Task: estimate the GW (G0W0@PBE) result for Ge$_{2}$SSe (space group Pmn2$_{1}$, #31).
Answer: calculated lowest direct bandgap 1.425 eV
In experiments on Ge2SSe (alloy, Pnma), the smallest direct gap is 1.38 eV (polarised absorption and photoreflectance).

Q: What does DFT (PBE) give for Pt$_{3}$Fe (space group P4/mmm, #123) (biaxially strained by +1.5% in the (001) plane)?
A: The N(E) within ~0.4 eV of E$_{F}$ is 0.951 states/eV per atom and the largest local spin magnetic moment μ$_{spin}$ is 3.263 Bohr magnetons.
Measurements on unstrained Pt3Fe (Cu3Au type, Pm-3m) find an ordered moment of 3.3 μB (for Fe, 0 K, saturation moment).